GGA-PBEsol run on α-calcium fluoride finished: atomic volume = 13.2 Å3/atom; vs observed: volume 13.59 Å³/atom (298 K, diffraction)
rev-vdW-DF2 run on GaBS2 (P-6m2), (0001) biaxial strain, ε = -1.2% finished: atomic volume = 16.9 Å3/atom
PET-OMat-S (machine-learned potential) run on TiIn2FeO6 (P-6m2) finished: atomic volume = 12.4 Å3/atom
GFN1-xTB (tight binding) run on AlB5N6 (P-62m), 1.5 GPa finished: atomic volume = 9.4 Å3/atom
GGA-PBE run on Co2Mo (Fd-3m) finished: atomic volume = 12.2 Å3/atom
MACE-MPA-0+D3(BJ) (machine-learned potential) run on Ca5As3H (P63/mcm), -1% biaxial strain in the (0001) plane finished: atomic volume = 22.1 Å3/atom
GGA-PBEsol run on NiCu9Al2 (P-3m1), at 2.5 GPa finished: atomic volume = 11.5 Å3/atom
r²SCAN run on OsHfSi (P-62m) finished: atomic volume = 15.6 Å3/atom
GGA-PBEsol run on PtNi5Si3 (Amm2), -1.2% biaxial strain in the (001) plane finished: atomic volume = 11.5 Å3/atom
GGA-PBE run on Sn2SeTe (R-3m) finished: atomic volume = 30.1 Å3/atom
SevenNet-l3i5 (machine-learned potential) run on Mg4AsBr5 (P-62m) finished: atomic volume = 29.6 Å3/atom
DFT-LDA run on PbAl2SrO6 (P4/mmm), 2 GPa finished: atomic volume = 10.3 Å3/atom